First-principles data

With PET-OMat-S (machine-learned potential), we obtain for Mn2Co5Pt (P4/mmm) an atomic volume of 11.4 Å3/atom.
With GGA-PBEsol, we obtain for sphalerite-type cadmium(II) telluride (+0.5% uniaxial strain along [111]) an atomic volume of 34.3 Å3/atom. In experiments on unstrained CdTe (F-43m), the volume is 34.01 Å³/atom (diffraction).
With PET-OMat-S+D3(BJ) (machine-learned potential), we obtain for zirconium(IV) molybdate (ZrMo2O8) (P-3m1, no. 164) (-0.75% biaxial strain in the (0001) plane) an atomic volume of 16.6 Å3/atom. Measurements on unstrained ZrMo2O8 (C2/c) find a volume of 13.00 Å³/atom (diffraction).
With GGA-PBE, we obtain for MnFePtCo (Pmmm, no. 47) (-0.5% biaxial strain in the (100) plane) an atomic volume of 12.6 Å3/atom.
With PET-OMat-S (machine-learned potential), we obtain for Ca2FeNbO6 (Amm2, no. 38) an atomic volume of 12.8 Å3/atom.
With GGA-PBEsol, we obtain for MgHg2S3 (P3m1, no. 156) an atomic volume of 24.5 Å3/atom.
With GGA-PBEsol, we obtain for Sr3Hf2SnO9 (P-3m1, no. 164) (+0.8% biaxial strain in the (0001) plane) an atomic volume of 13.8 Å3/atom.
Calculations on Ag2NiSn (Fm-3m, no. 225) with r2SCAN meta-GGA yield an atomic volume of 16.8 Å3/atom.
Calculations on Cs4HfGeCl12 (R-3m, no. 166) with r2SCAN meta-GGA yield an atomic volume of 31.4 Å3/atom.
Calculations on 10H-zinc monosulfide (-1% uniaxial strain along [1-100]) with Stillinger-Weber (force field) yield an atomic volume of 19.7 Å3/atom. Experiment gives unstrained ZnS (10-layer polytype, P63mc) a volume of 19.76 Å³/atom (diffraction).
With GGA-PBEsol, we obtain for titanium(IV) oxide (TiO2) (P6222, no. 180) an atomic volume of 19.7 Å3/atom. Experiment gives TiO2 (P42/mnm) a volume of 10.39 Å³/atom (300 K, diffraction).
With PBE+D3, we obtain for Si3P4 (P63/m) (at 1 GPa) an atomic volume of 21.4 Å3/atom.
With PBE+D3(BJ), we obtain for ordered WS0.5Se1.5 (P3m1, no. 156) (-0.75% biaxial strain in the (0001) plane) an atomic volume of 19.0 Å3/atom.
Calculations on TiWCP (R3m, no. 160) (+2.4% biaxial strain in the (10-10) plane) with GGA-PBEsol yield an atomic volume of 12.8 Å3/atom.
With PET-MAD-S 1.6+D3(BJ) (machine-learned potential), we obtain for Zn6S5Se (P3m1, no. 156) an atomic volume of 19.8 Å3/atom.
Calculations on Ag2InSn (P4/mmm, no. 123) (+2% biaxial strain in the (001) plane) with GGA-PBEsol yield an atomic volume of 20.7 Å3/atom.